PBE predicts that ScAl₃O₆ (No. 164) (at p = 12 GPa) has a static dielectric constant of 13.2.
MEAM (force field) gives iron (No. 139) ((001) biaxial strain, ε = -0.5%) a strain-induced change in total energy of 1.135 meV/atom and an average in-plane normal stress (+ tensile, − compressive) of -2.821 GPa.
PBE predicts that AgCuBr₂ (No. 160) has a mean atomic volume of 27.0 Å3/atom.
PBEsol predicts that CsBaClI₂ (No. 47) has a calculated minimum direct band gap of 3.456 eV.
MACE-MPA-0 (machine-learned potential) gives BaSrZrPbO₆ (No. 47) (remark: without LO-TO splitting) a highest phonon wavenumber at q = 0 (without LO–TO splitting) of 699 1/cm.
r2SCAN predicts that Cd₃In₂GeO₈ (No. 8) (-3% uniaxial deformation along [100]) has a calculated minimum direct band gap of 1.157 eV.
rev-vdW-DF2 gives 1T-WS2 (P-3m1) (at 0.5 GPa) a mean atomic volume of 17.7 Å3/atom. Experiment gives WS2 (R3m) at ambient pressure a volume of 17.74 Å³/atom (diffraction).
SevenNet-l3i5 (machine-learned potential) predicts that clinoenstatite (magnesium metasilicate) (No. 14) ((010) biaxial strain, ε = -1.6%) has a strain-induced change in total energy of 3.860 meV/atom and an average in-plane normal stress (+ tensile, − compressive) of -3.647 GPa.
SCAN predicts that simple cubic antimony has a Fermi velocity averaged over the Fermi surface of 16.67 10⁵ m/s.
PBE predicts that dimolybdenum nitride (No. 166) ((0001) biaxial strain, ε = -2.25%) has an out-of-plane strain ε⊥ for the (0001) orientation of 1.940 %.
PBEsol predicts that PbRuP2 (R3m) (at 4 GPa) has an electronic DOS in a window of about ±0.2 eV centered on the Fermi energy of 0.618 states/eV per atom and a Fermi velocity averaged over the Fermi surface of 4.722 10⁵ m/s.
r2SCAN predicts that ordered InP₀.₅As₀.₅ (No. 156) has a Hill-averaged shear modulus GH of 31.50 GPa, an isotropic Young's modulus in the Voigt–Reuss–Hill (VRH) scheme of 80.99 GPa, a second-order elastic constant C11 of 111.8 GPa, a second-order elastic constant C12 of 42.06 GPa and a second-order elastic constant C13 of 34.74 GPa.
LDA gives Bi₃Se₄ (No. 166) a mean atomic volume of 27.4 Å3/atom. In the lab, it shows a volume of 29.67 Å³/atom (diffraction).
PBE predicts that Pb₂RuNbO₆ (No. 123) ((001) biaxial strain, ε = -1%) has a mean atomic volume of 13.0 Å3/atom.
PET-OMat-S (machine-learned potential) predicts that alpha-TeVO4 (P21/c) (+1.5% uniaxial strain along [100]) has a mean atomic volume of 13.4 Å3/atom. Experiment gives unstrained TeVO4 (P21/c) a volume of 13.41 Å³/atom (diffraction).
WC gives L21 MnCo₂Sb a Fermi velocity averaged over the Fermi surface of 3.620 10⁵ m/s and a largest single-site spin moment (m_max) of 3.327 Bohr magnetons.